Calculated properties

Formula, Symmetry, System, measured, Theory, Computed minimum direct band gap [eV]
Sn2GeSi7, Cm, +2% biaxial strain in the (010) plane, -, HSE06@PBE, 1.005
Ba2CaWO6 (barium calcium tungsten oxide), I4/m, -, "optical gap 3.6 eV (at room temperature, from the onset of optical absorption)", RPBE, 3.018
Na2FBr, Pmmn, -1.6% biaxial strain in the (100) plane, -, GLLB-SC, 7.067
GaAlAs2, P3m1, -2.4% biaxial strain in the (0001) plane, -, mBJ, 1.788
GaBCO, -, 2D sheet, -, DFT-PBEsol, 1.344
W2S3Se, P-6m2, -, -, optB88-vdW, 1.012
ilmenite-type zinc tin trioxide, R-3, -, "optical gap 3.7 eV (at an unstated temperature, by optical absorption)", PBE+D3, 1.394
Sc3InN4, Cmmm, -, -, DFT-r2SCAN, 1.157